Simulation summary

Formula & Space group & System & Method & Remark & Result & measured \\
\hline
MgRuGa & Amm2 & - & r2SCAN+SOC & doubtful: it includes the strain energy of another functional's geometry & formation energy -0.26 eV per atom & - \\
NdPdSb₂ & P4/nmm & - & GGA-PBEsol & - & lattice constant a 4.386 Å; lattice constant c 9.797 Å & a = 4.44, c = 9.703 Å (diffraction) \\
Zr₅S₈ & R3̄m & Cl_S (4-fold site), on 1 of 32 sublattice sites & SevenNet-0 (machine-learned potential) & - & substitution energy 0.32 eV & - \\
CrPt5 & Cmmm & (010) surface, 17.5 Å film & HISS & - & calculated band gap 0.00 eV & - \\
stishovite (SiO2) & P42/mnm & (001) surface, 9.4 Å film & LDA & - & electron affinity 4.26 eV & SiO2 (amorphous): electron affinity = 0.9 eV (298 K) \\
AtCl₃ & Cmc2₁ & - & rVV10 & - & volume 30.8 Å³ per atom & - \\
Ca₂ZnNSb & P4/mmm & - & r²SCAN & - & density of states within about 0.4 eV of the Fermi level 0.104 states/eV per atom & - \\
Ti6WIr5 & Cmmm & neutral Ir vacancy (site 1 of 3), 36-atom cell & HSE & - & density of states within about 0.4 eV of the Fermi level 0.426 states/eV per atom & - \\
La₄SnSbSe₂ & P2/m & Sb_Se⁰ (site 1 of 2), periodic cell with 32 atoms & r²SCAN & - & mean outward shift of the defect site's first shell of neighbours 0.043 Å; largest shift of a host atom 0.045 Å & - \\
PtV₂S₆ & C2/m & - & MGGAC & - & density of states within about 0.2 eV of the Fermi level 0.163 states/eV per atom & - \\
Nb₃Ir & Pm3̄n & - & rMGGAC & - & density of states within about 0.4 eV of the Fermi level 0.699 states/eV per atom & - \\
ilmenite nickel titanium oxide & - & Re_Ti, on 1 of 8 sublattice sites & HSE & not the ground state; doubtful & calculated widest gap near the Fermi level 1.663 eV; calculated gap between filled and empty levels 1.663 eV; net spin moment of the cell 13 μB; largest spin moment on one atom 2.264 μB & - \\
V₄WRu(100) & Cmmm & film thickness 10.5 Å & MACE-MPA-0 (machine-learned potential) & - & surface energy 2.58 J/m² & - \\
MgAc₂NiO₆ & Fm3̄m & N_O, on 1 of 24 sublattice sites & PBEsol+SOC & - & calculated widest gap near the Fermi level 0.271 eV; calculated gap between filled and empty levels 0.000 eV & - \\
Mn3Co2Pt3Ni4 & P4mm & - & GGA-PBEsol & - & formation energy -0.09 eV per atom & - \\
Mg₂VBr₆ & C2/m & - & LDA & - & largest spin moment on one atom 2.530 μB & - \\